First-principles data

| Formula | Space group | Case | Functional | Remark | Result | expt. |
|---|---|---|---|---|---|---|
| Co1 Pd1 Si2 | P2_1 | - | PBEsol | - | shortest distance between two atoms 2.342 Å | - |
| NiSn | Pnma | - | PBEsol | - | formation energy -0.25 eV/atom | NiSn (phase not stated): formation enthalpy = -62.7 kJ/mol (298 K) |
| Al2 As3 Ga1 | I-4m2 | (1 0 0) surface plane, 4.0 Å slab | PBE | - | ionization energy 5.48 eV | - |
| As1 Ga3 Sb2 | I-4m2 | (1 0 0) surface plane, 6.3 Å slab | HSE06 | - | ionization energy 4.97 eV | - |
| Ta5VC6 | C2/m | - | PET-MAD-S 1.6 (machine-learned potential) | without LO-TO splitting | highest zone-center phonon frequency 684 cm-1 | - |
| Ni | Fm-3m | - | SevenNet-l3i5 (machine-learned potential) | - | bulk modulus 216 GPa | bulk modulus = 176 GPa (polycrystal, annealed, commercial purity) |
| ordered GeS0.5Se0.5 | Pmc2_1 | two-dimensional structure, 1 monolayer | r2SCAN | - | theoretical smallest direct gap 1.640 eV | bulk GeS0.5Se0.5 (alloy, Pnma): smallest direct gap = 1.38 eV (polarised absorption and photoreflectance) |
| palladium | - | (10-10) slab, t ≈ 9 Å, outermost Pd atoms replaced with Ru | PBE | - | work function 5.33 eV | - |
| Al8 K1 Y1 | C2/m | (0 1 0) surface plane, 6.4 Å slab | LDA | - | mean distance to the nearest neighbour 2.735 Å; distance between the film's outermost nuclei 5.480 Å; shortest distance between two atoms 2.566 Å | - |
| Na2GaAlO4 | Pc | neutral Al-on-Ga antisite, 32-atom cell | PBEsol | - | mean outward shift of the defect site's first shell of neighbours -0.074 Å; largest shift of a host atom 0.089 Å | - |
| ordered Mg0.25Cd0.75 | - | (111) slab, t ≈ 10 Å, outermost Cd atoms replaced with Zn | PBEsol | doubtful | density of states within about 0.2 eV of the Fermi level 0.482 states/eV per atom | - |
| CuO | P42/mmc | F substituting for O, 1 in 16 | WC | - | density of states within about 0.4 eV of the Fermi level 0.591 states/eV per atom | - |
| ordered Ga0.25Al0.75N | P-43m | neutral interstitial H (H(i)), 32-atom simulation cell, with respect to the elemental phases | PET-OMat-S (machine-learned potential) | - | formation energy 1.66 eV | - |
| InCu7O4 | C2/m | neutral Cu vacancy (site 4 of 4), 24-atom cell | PBEsol | - | mean outward shift of the defect site's first shell of neighbours -0.020 Å; largest shift of a host atom 0.194 Å | - |
| As1 In3 P1 Sb1 | P3m1 | - | MACE-MPA-0 (machine-learned potential) | - | elastic constant C44 16.31 GPa; Poisson's ratio (Hill average) 0.329; Vickers hardness (empirical estimate) 2.913 GPa | - |
| LaNiBN | P4/nmm | (100) surface, 5.6 Å film | PBE | - | work function 2.91 eV | - |